DFT results

Formula	Space group	System	Functional	Result	expt.
cubic Na₃O₄V	P4̄3m	-	HSE06	calculated direct gap E_g,dir 5.726 eV	-
monoclinic Be₃Hg₂Se₃Te₂	Cm	-	GW (G0W0 from PBEsol)	calculated direct gap E_g,dir 1.156 eV	-
rhombohedral Cd₂Te₅Zn₃	R3m	-	r2SCANh	calculated direct gap E_g,dir 1.828 eV	Cd0.4Zn0.6Te (alloy, zincblende, F-43m): optical gap = 1.7 eV (film, direct, thermally evaporated, annealed at 400 C in Ar, UV-VIS-NIR spectroscopy)
Ca4PBr5	C2/m	-	HSE06	calculated direct gap E_g,dir 3.023 eV; direction-averaged hole mass m_h (harmonic mean) 0.866 m_0; arithmetic mean of the Voigt and Reuss shear moduli 12.88 GPa; VRH-averaged elastic modulus E 32.01 GPa; Poisson's ratio (Hill) 0.243; longitudinal acoustic velocity (polycrystalline average) 3.475 km/s	-
rhombohedral GeMgN₂	R3m	uniaxial strain ε = +1% along [0001]	HSE06	calculated direct gap E_g,dir 1.500 eV; E(ε) − E(0) 1.074 meV per atom; uniaxial tensile stress (negative in compression) 2.986 GPa	GeMgN2 (Pna21): band gap = 4.28 eV (film, optical transmittance)
tetragonal Al₂InP₂Sb	I4̄m2	2 GPa	PBEsol+D3	calculated direct gap E_g,dir 0.882 eV	-
tetragonal AlCaGaTe₄	P4/nbm	-	HSE06	calculated direct gap E_g,dir 1.534 eV	-
monoclinic Mg₂S₃SeZn₂	Pm	-	HISS+SOC	calculated direct gap E_g,dir 3.825 eV	-
monoclinic MgNaO₂Rb	C2/c	-	HSE06	calculated direct gap E_g,dir 4.218 eV; direction-averaged hole mass m_h (harmonic mean) 4.957 m_0	-
tetragonal B₃N₂P	I4̄m2	uniaxial strain ε = -2.4% along [110]	HSE06	calculated direct gap E_g,dir 2.522 eV	-
orthorhombic K₂Li₂Se₄Ti	C222	using the K₂Li₂TiTe₄ cell parameters	RS-DDH+SOC	calculated direct gap E_g,dir 3.948 eV	-
Bi₂Br₉Cs₃ perovskite	-	biaxial ε_∥ = -1.5%, (0001) plane	GLLB-SC	calculated direct gap E_g,dir 4.312 eV	Bi2Br9Cs3 (P-3m1): optical gap = 2.84 eV (at the exciton peak, at room temperature, by spectroscopic ellipsometry, on a single crystal)
trigonal GeSi₄Sn	P3m1	2 GPa	PBE0	calculated direct gap E_g,dir 1.684 eV	-
monoclinic CdKRbSe₄Zn₂	Cm	using the KRbMgZn₂Se₄ cell parameters	DD-RSH-CAM+SOC	calculated direct gap E_g,dir 2.922 eV	-
tetragonal Ga₂GeN₄Zn	I4̄2m	biaxial ε_∥ = +4.5%, (001) plane	HSE06	calculated direct gap E_g,dir 2.549 eV	unstrained Ga2GeN4Zn (alloy, P63mc): band gap = 3.02 eV
MgMoN2	P63/mmc	+2.25% shear strain between [0001] and [11-20]	PBE0-1/3	calculated direct gap E_g,dir 3.494 eV	-
hexagonal HgPbSSe	P6₃mc	1 GPa	r2SCAN+rVV10	calculated direct gap E_g,dir 1.122 eV	-
rhombohedral MgO₆Sc₂Si	R3̄	-	HSE06	calculated direct gap E_g,dir 6.626 eV	-
Al5P3Sb2	R3m	-1.5% biaxial strain in the (10-10) plane	HISS+SOC	calculated direct gap E_g,dir 1.275 eV; E(ε) − E(0) 5.479 meV per atom; average in-plane stress (σ_xx + σ_yy)/2 (tensile > 0) -2.513 GPa	-
double perovskite Ba₂MgO₆W	-	-	HSE06@PBE	calculated direct gap E_g,dir 4.772 eV	-
monoclinic BrSSc	C2/m	-	DD-r2SCANH	calculated direct gap E_g,dir 4.620 eV	-
2H-MoTe₂	P6₃/mmc	uniaxial strain ε = -0.5% along [112̄0]	HSE06	calculated direct gap E_g,dir 1.433 eV	MoTe2 (P63/mmc): smallest direct gap = 1.06 eV (roughly, as the A exciton's energy, at an unstated temperature, by spectroscopic ellipsometry, on exfoliated multilayer flakes)
monoclinic CdHg₂S₅SeZn₃	Cm	using the MgZn₃Hg₂S₅Se cell parameters	r2SCAN+rVV10	calculated direct gap E_g,dir 0.882 eV	-
monoclinic AuCsKP	P2₁/m	-	B3LYP	calculated direct gap E_g,dir 1.799 eV	-
tetragonal HfO₈Pb₂Si	I4̄m2	-	LDA	calculated direct gap E_g,dir 1.229 eV	-
tetragonal CsLiMgTe₂	I4̄m2	-	r2SCAN	calculated direct gap E_g,dir 3.041 eV	-
BaMn2Bi2	I4/mmm	-	r2SCAN+rVV10	calculated direct gap E_g,dir 0.614 eV	-
tetragonal KNa₂O₄Sb	I4̄2m	using the RbNa₂SbO₄ cell parameters	HSE06	calculated direct gap E_g,dir 4.427 eV	-
monoclinic O₈Ta₂W	Cm	-	HSE06	calculated direct gap E_g,dir 3.515 eV	-
rhombohedral As₂Ga₇P₃Sb₂	R3m	[112̄0]–[0001] shear strain: +2.4%	HISS	calculated direct gap E_g,dir 0.682 eV; E(ε) − E(0) 1.889 meV per atom; shear stress τ 1.094 GPa	-
orthorhombic Ba₂MgSb₂	Cmc2₁	using the Ba₂MgBi₂ cell parameters	HSE06	calculated direct gap E_g,dir 1.479 eV	-
Na2HgSiTe4	I-42m	-	HISS	calculated direct gap E_g,dir 1.718 eV; direction-averaged hole mass m_h (harmonic mean) 0.799 m_0; arithmetic mean of the Voigt and Reuss shear moduli 4.97 GPa; VRH-averaged elastic modulus E 14.05 GPa; stiffness matrix element C11 34.72 GPa; stiffness matrix element C12 27.17 GPa	-